Simulation summary

1. α-B [R-3m]: r2SCAN0 calculated Eg (direct) 3.075 eV [measured: B (amorphous): smallest direct gap = 2.08 eV (298 K, onset of direct absorption, tentative assignment, 0.37 um film, optical absorption)]
2. wurtzite MgSe [P63mc]: GW (G0W0 from PBEsol) calculated Eg (direct) 3.991 eV [measured: MgSe (zinc blende, F-43m): band gap = 4.05 eV (300 K)]
3. rock-salt RbF [Fm-3m], at 1 GPa: rSCAN calculated Eg (direct) 6.620 eV [measured: RbF (rock salt, Fm-3m) at ambient pressure: band gap = 10.3 eV (mostly low-temperature values)]
4. rock-salt SrS [Fm-3m]: PBE calculated Eg (direct) 3.014 eV [measured: smallest direct gap = 4.83 eV (NaCl structure, 2 K, at X)]
5. 4H-ZnS [P63mc], started as P63mc: PBE calculated Eg (direct) 2.041 eV [measured: band gap = 3.85 eV (4H)]
6. cubic BAs, +3.6% strain along the [111] axis, no transverse cell relaxation: GW (G0W0 from PBE) calculated Eg (direct) 3.440 eV [measured: unstrained BAs (zinc blende, F-43m): smallest direct gap = 4.12 eV (300 K, spectroscopic ellipsometry)]
7. rocksalt MgS, uniaxial strain ∥ [110]: -1.5%: PBE calculated Eg (direct) 3.611 eV
8. ScGaAl2N4 [P-42m, no. 111], ε_biax = +3.6% in the (001) plane, all other strains zero: HSE06 calculated Eg (direct) 4.114 eV
9. ordered In0.5Al0.5P [P-4m2, no. 115]: GW (G0W0 from PBEsol) calculated Eg (direct) 2.029 eV [measured: In0.5Al0.5P (zincblende random alloy, F-43m): smallest direct gap = 2.6 eV (film, low-temperature optical absorption)]
10. C [Fd-3m, no. 227], at p = 8 GPa: PW91 calculated Eg (direct) 5.709 eV [measured: C (diamond, Fd-3m) at ambient pressure: smallest direct gap = 7.3 eV]
11. antifluorite K2S, at p = 6 GPa: r2SCAN+D3(BJ) calculated Eg (direct) 3.696 eV
12. rocksalt BaTe [Fm-3m, no. 225], +1.5% strain along the [110] axis, no transverse cell relaxation: WC calculated Eg (direct) 1.832 eV
13. w-BN [P63mc]: PBEsol calculated Eg (direct) 8.199 eV [measured: BN (hexagonal (layered), P63/mmc): smallest direct gap = 6.42 eV (film, 300 K, photocurrent excitation spectroscopy)]
14. CdTe: GW (G0W0 from PBEsol) calculated Eg (direct) 1.371 eV [measured: band gap = 1.47 eV (zinc blende, 298 K)]
15. 2H-SnS2 [P-3m1, no. 164], biaxially strained by -3% in the (0001) plane: GW (G0W0 from PBEsol) calculated Eg (direct) 2.615 eV [measured: unstrained SnS2 (CdI2 type, P-3m1): smallest direct gap = 2.88 eV (single crystal, forbidden direct transitions, optical absorption)]
16. KCl: LDA calculated Eg (direct) 5.118 eV [measured: band gap = 8.68 eV (from Wannier series limit, n=1 and 2 lines, optical exciton series)]